DFT results

Experiment gives YAlO3 (P63/mmc) at ambient pressure a volume of 12.34 Å³/atom (diffraction).
Q: What does revPBE give for rhombohedral YAlO3 (R-3, rhombohedral) (at a pressure of 4 GPa)?
A: The V/N is 11.4 Å^3/atom.

Task: estimate the r2SCAN result for cubic ordered Sn0.25Si0.75C (P-43m, cubic) (+0.8% uniaxial deformation along [111]) (remark: without LO-TO splitting).
Answer: highest optical phonon frequency at Γ 803 cm^-1

In the lab, unstrained LaAlO3 (Pm-3m) shows a volume of 11.11 Å³/atom (diffraction).
Task: estimate the PBE+D4 result for cubic LaAlO3 (Pm-3m) (+3% uniaxial strain along [110]).
Answer: V/N 11.0 Å^3/atom

In experiments on unstrained TiO2 (I41/amd), the volume is 11.37 Å³/atom (298 K, diffraction).
Q: What does SCAN give for anatase TiO2 (I41/amd) (-2% uniaxial strain along [110])?
A: The V/N is 11.4 Å^3/atom.

Task: estimate the RPBE result for rock-salt LiCl (Fm-3m, cubic).
Answer: average electron effective mass 0.48 m0

In the lab, H4FeO2Cl2 (C2/m) shows a volume of 12.06 Å³/atom (diffraction).
Task: estimate the rSCAN result for rokühnite (H4FeO2Cl2) (remark: doubtful: it relaxed to a cell whose proportions differ from the given one's by over 8%).
Answer: V/N 11.9 Å^3/atom

Q: What does PBEsol give for orthorhombic Mn2PtNi (Pmmm, orthorhombic) ((001) biaxial strain, ε = +0.5%) (remark: doubtful)?
A: The computed energy gap is 0.00 eV.

Task: estimate the LDA result for orthorhombic ordered In0.75Al0.25P0.5As0.5 (Amm2, orthorhombic) (42% unlike-species pairs, Amm2 ordering) (remark: doubtful: it includes the strain energy of another functional's geometry).
Answer: energy per atom referenced to the Pmm2 atomic arrangement 5.751 meV atom⁻¹

Task: estimate the RPBE result for trigonal ordered Ta0.5Nb0.5MoCo4 (P3m1, trigonal).
Answer: electronic density of states near the Fermi level (within about 0.4 eV) 1.456 states/eV per atom, spin polarization near the Fermi level -8.20 % and maximum atom-resolved spin moment 0.736 Bohr magnetons

Q: What does PBEsol give for tetragonal TaCuAl2 (I4/mmm, tetragonal) (cell parameters taken from TaTiAl2) (remark: without LO-TO splitting)?
A: The highest optical phonon frequency at Γ is 290 cm^-1.

Measurements on Ru (hexagonal, P63/mmc) at ambient pressure find a band gap of 0 eV (a metal, no gap).
Task: estimate the WC result for hcp Ru (at a pressure of 6 GPa).
Answer: computed energy gap 0.00 eV

Q: What does LDA give for a 2D sheet of Bi3InSeSTe4 (remark: doubtful)?
A: The electron affinity (EA) is 4.77 eV.

Q: What does PBE+D4 give for a 2D sheet of Sb2Te2Se?
A: The electron affinity (EA) is 4.11 eV.

Task: estimate the PBEsol result for tetragonal Sr2TiSnO6 (P4/mmm, tetragonal) (at a pressure of 8 GPa).
Answer: volumetric strain -4.183 %

Task: estimate the HSE06 result for trigonal Sc2Ge2Te5 (P-3m1, trigonal).
Answer: computed minimum vertical band gap 1.151 eV

Q: What does PBE give for trigonal Mn2OTe (P3m1, trigonal) (remark: doubtful)?
A: The electronic density of states near the Fermi level (within about 0.2 eV) is 0.535 states/eV per atom.

Q: What does PBE give for orthorhombic GeWO5 (Pmma, orthorhombic) (+1% uniaxial deformation along [100])?
A: The energy relative to the unstrained structure is 0.808 meV atom⁻¹ and the longitudinal stress in uniaxial tension (+) or compression (−) is 2.514 GPa.

Task: estimate the LDA result for monoclinic ordered Ga0.75Al0.25P0.5As0.5 (Pm, monoclinic).
Answer: V/N 21.0 Å^3/atom

Q: What does PBEsol give for Sc4Al3N7 (Immm) (+2.4% biaxial strain in the (001) plane)?
A: The average electron effective mass is 0.41 m0.

Q: What does LDA give for rhombohedral PbSnBr4 (R-3m, rhombohedral)?
A: The incompressibility is 21 GPa.

Task: estimate the PBE result for Al4SbAs3 (P-43m) (+0.75% biaxial strain in the (001) plane).
Answer: computed energy gap 0.67 eV

Task: estimate the PBEsol result for triclinic TiVP4O14 (P1, triclinic).
Answer: magnetic moment per atom 0.05 μB/atom

Q: What does LDA give for GeIn2S2Te2 (R3m) (at 1.5 GPa)?
A: The V/N is 23.5 Å^3/atom.

Q: What does r2SCAN give for δ-WC (remark: without LO-TO splitting)?
A: The highest optical phonon frequency at Γ is 619 cm^-1.

Task: estimate the HSE06@PBE result for monoclinic ordered Si0.5Ge2.5N4 (Pm, monoclinic) ((010) biaxial strain, ε = -1%).
Answer: computed energy gap 4.20 eV

Q: What does LDA give for hexagonal NiPt (P-6m2, hexagonal) (cell parameters taken from NiAg) (remark: doubtful)?
A: The Fermi velocity averaged over the Fermi surface is 2.315 10⁵ m/s.

Task: estimate the PBE result for trigonal YAl2Si2 (P-3m1, trigonal) (+1.2% uniaxial deformation along [1-100]).
Answer: electronic density of states near the Fermi level (within about 0.2 eV) 0.320 states/eV per atom, energy relative to the unstrained structure 0.848 meV atom⁻¹ and longitudinal stress in uniaxial tension (+) or compression (−) 1.159 GPa

Task: estimate the revTPSS result for In2AlP2As (P3m1).
Answer: hole eff. mass (directional harmonic avg.) 0.168 m0

As measured, unstrained LiI (Fm-3m) has a band gap of 6.0 eV.
Task: estimate the HSE06@PBE result for NaCl-type LiI ((001) biaxial strain, ε = -2%).
Answer: computed energy gap 5.20 eV

Q: What does PBE give for monoclinic ordered Hf0.5Ti0.5Si4C5 (Cm, monoclinic)?
A: The V/N is 11.3 Å^3/atom.

As measured, unstrained CuCl (F-43m) has a highest zone-centre phonon of 173 cm⁻¹ (single crystal, 80 K, Raman).
Task: estimate the PBE+D3(BJ) result for zinc-blende CuCl ((110) biaxial strain, ε = +0.75%) (remark: without LO-TO splitting).
Answer: highest optical phonon frequency at Γ 167 cm^-1

Task: estimate the PBEsol result for monoclinic TiNbCN (Cm, monoclinic) ((001) biaxial strain, ε = +1.5%).
Answer: V/N 10.4 Å^3/atom